First-principles data

formula  symmetry  case  functional  result  lab value
PrLuO3  Pnma  -  r²SCAN  atomic volume 14.4 Å³/atom  -
Tm5MgIn3  P63/mcm  (0001) surface  r²SCAN  surface formation energy 1.19 J/m^2  -
Pd4Ge  P-1  (011) surface  r²SCAN  electron work function 4.91 eV  -
Ti<sub>4</sub>Rh<sub>3</sub>  I4/mmm  -  r²SCAN  formation energy from the elements -0.72 eV/atom  -
ZnIn2S4  R3m  -  r2SCAN+rVV10  atomic volume 22.7 Å³/atom  volume 22.90 Å³/atom (diffraction)
Ru6Al5Ge  Cmmm  -  r2SCAN+rVV10  B<sub>0</sub> 232 GPa  -
VZn<sub>6</sub>  Fm-3m  -  r2SCAN+rVV10  elastic shear modulus 44 GPa; Young modulus 114 GPa  -
Ag<sub>8</sub>GaRh<sub>7</sub>S<sub>16</sub>  C2/m  -  r2SCANh  net spin moment 0.00 μ_B/atom  -
cubic SrTiO<sub>3</sub>  -  (110)-oriented surface  r²SCAN  surface formation energy 1.22 J/m^2  -
Fe4Si  I4/m  -  r²SCAN  net spin moment 2.01 μ_B/atom  -
Sc<sub>8</sub>Ti<sub>9</sub>SnB<sub>36</sub>  R-3m  -  r²SCAN  B<sub>0</sub> 218 GPa  -
NdGaSb<sub>2</sub>  I-42d  (110)-oriented surface  r²SCAN  surface formation energy 0.72 J/m^2  -
Bi<sub>24</sub>NbSb<sub>7</sub>S<sub>48</sub>  P1  -  HSE06  calculated electronic band gap 1.01 eV  -
Pd4Au  I4/m  (121) surface  r²SCAN  electron work function 5.25 eV  -
Sc<sub>31</sub>TaAg<sub>32</sub>  Im-3m  -  GGA-PBEsol  formation energy from the elements -0.28 eV/atom  -
Sn<sub>5</sub>Se<sub>7</sub>  P2<sub>1</sub>/m  (001)-oriented surface  r²SCAN  surface formation energy 0.06 J/m^2  -
Cu2CdGeTeSe3  Cm  -  HSE06  calculated electronic band gap 0.80 eV  -
PuScB<sub>4</sub>  P6/mmm  -  r²SCAN  formation energy from the elements -0.70 eV/atom  -
Sr<sub>8</sub>Sb<sub>4</sub>OF<sub>2</sub>  I4/mmm  (114)-oriented surface  r2SCAN+rVV10  surface formation energy 0.71 J/m^2  -
YHf<sub>4</sub>N  C2/c  -  r²SCAN  calculated density 11.09 g cm⁻³; decomposition energy (negative if stable) 107 meV/atom; cohesion energy 6.38 eV/atom; total DOS at the Fermi energy 0.83 per eV per atom  -
FeNiPt<sub>6</sub>  P4/mmm  neutral Ni-site vacancy  r²SCAN  vacancy-induced change in total magnetic moment -1.33 μB  -
Hf3Te  I-4  -  r²SCAN  elastic shear modulus 44 GPa; Young modulus 118 GPa  -
NaHfSb<sub>2</sub>  R-3m  -  r2SCAN+rVV10  net spin moment 0.00 μ_B/atom  -
CaRhAs<sub>2</sub>  Pnma  neutral Ca-site vacancy, under calcium-rich conditions  r²SCAN  energy of formation 2.94 eV  -
Pd<sub>5</sub>S<sub>2</sub>  C2/c  (100)-oriented surface  RPBE  adsorption energy of atomic hydrogen at the GGA-RPBE level -0.09 eV  -
Pt5Cu2  C2/c  -  r²SCAN  net spin moment 0.00 μ_B/atom  -
Pb<sub>4</sub>Zr<sub>3</sub>TiO<sub>12</sub>  Pm  -  r²SCAN  calculated density 7.84 g cm⁻³; decomposition energy (negative if stable) 31 meV/atom; cohesion energy 6.02 eV/atom  -
Hf2B3  R-3m  -  r2SCAN+rVV10  net spin moment 0.00 μ_B/atom  -
HfBeB4  Cmmm  -  r2SCAN+rVV10  atomic volume 8.4 Å³/atom  -
Sr<sub>2</sub>AlGe<sub>3</sub>  Pnma  -  GGA-PBEsol  B<sub>0</sub> 47 GPa  -
Hf<sub>2</sub>ZnSb<sub>3</sub>  P-4m2  -  r²SCAN  elastic shear modulus 55 GPa; Young modulus 139 GPa  -
Ba<sub>2</sub>Pd  Pnma  -  r²SCAN  calculated density 5.56 g cm⁻³; decomposition energy (negative if stable) 81 meV/atom; cohesion energy 3.10 eV/atom; total DOS at the Fermi energy 0.77 per eV per atom  -